MgAl2SiN4 (Pc) by r²SCAN -> volume 10 Å³ per atom
tetragonal Ir2CsSbAs (I4mm, tetragonal) by r²SCAN -> volume 26 Å³ per atom
α-MoB2 (P6/mmm) by GGA-PBE -> volume 9 Å³ per atom; vs experiment: volume 8.27 Å³/atom (diffraction)
tetragonal Lu2CI (I4_1/amd, tetragonal) by r²SCAN -> volume 22 Å³ per atom
rhombohedral HgSrO2 (R-3m, rhombohedral) by r²SCANh -> volume 20 Å³ per atom; vs experiment: HgSrO2 (P3221): volume 20.14 Å³/atom (diffraction)
orthorhombic chromium(II) bromide (Pnnm, orthorhombic) by r²SCAN+U+rVV10 -> volume 27 Å³ per atom
rhombohedral NbSn2CrO6 (R3, rhombohedral) by r²SCAN+rVV10 -> volume 15 Å³ per atom
orthorhombic CdCsSb (Cmcm, orthorhombic) by HSEsol -> volume 37 Å³ per atom
monoclinic Sn2Li9Si (Pm, monoclinic) by r²SCAN -> volume 17 Å³ per atom
orthorhombic CoErB4 (Pbam, orthorhombic) by r²SCAN -> volume 9 Å³ per atom
tetragonal Zn2MnAs2 (I-42m, tetragonal) by r²SCAN+rVV10 -> volume 20 Å³ per atom
monoclinic CaK2As2O7 (C2/c, monoclinic) by r²SCAN -> volume 16 Å³ per atom; vs experiment: CaK2As2O7 (P21/c): volume 15.85 Å³/atom (diffraction)
hexagonal ReEr3Si2 (P6_3/mcm, hexagonal) by r²SCAN -> volume 23 Å³ per atom
cubic FeK2Cl6 (Fm-3m, cubic) by GGA-PBE -> volume 27 Å³ per atom
O3-TiNaO2 (R-3m, rhombohedral) by HSE06 -> volume 11 Å³ per atom
tetragonal Ru4FeMgSb2 (I4_1/amd, tetragonal) by r²SCAN+rVV10 -> volume 15 Å³ per atom
monoclinic MnMgCl4 (P2/c, monoclinic) by r²SCAN+U -> volume 24 Å³ per atom
IrSbP (P21212) by r²SCAN -> volume 19 Å³ per atom
orthorhombic Y5O4F7 (Aem2, orthorhombic) by r²SCAN0 -> volume 13 Å³ per atom
Mn2CrTe3 (P63/mcm) by r²SCAN+rVV10 -> volume 24 Å³ per atom
Ni4BeGe (P4/mmm) by r²SCAN -> volume 10 Å³ per atom
tetragonal TiBi2O5 (I4mm, tetragonal) by r²SCAN+rVV10 -> volume 17 Å³ per atom
orthorhombic vanadium(III) oxyfluoride (Pnma, orthorhombic) by r²SCAN -> volume 12 Å³ per atom
rhombohedral Bi3Pb2Cs7Sb6 (R3m, rhombohedral) by r²SCAN+rVV10 -> volume 40 Å³ per atom
orthorhombic lithium metaborate (Aem2, orthorhombic) by r²SCAN -> volume 9 Å³ per atom; vs experiment: LiBO2 (P21/c): volume 9.26 Å³/atom (diffraction)
orthorhombic iron monoboride (Cmcm, orthorhombic) by LDA -> volume 7 Å³ per atom; vs experiment: FeB (Pnma): volume 8.23 Å³/atom (300 K, diffraction)
Mn3Pt4 (I4/mmm) by GGA-PBE -> volume 15 Å³ per atom
cubic Fe11Si5 (Pm-3m, cubic) by r²SCAN -> volume 11 Å³ per atom
orthorhombic SOF4 (Imm2, orthorhombic) by r²SCAN+rVV10 -> volume 13 Å³ per atom
Ca3Co2O5Br2 (I4/mmm) by r²SCAN+rVV10 -> volume 15 Å³ per atom
CoCu2 (P-3m1) by r²SCAN -> volume 11 Å³ per atom
orthorhombic HgAgTeI (Pmma, orthorhombic) by HSE06+D3 -> volume 33 Å³ per atom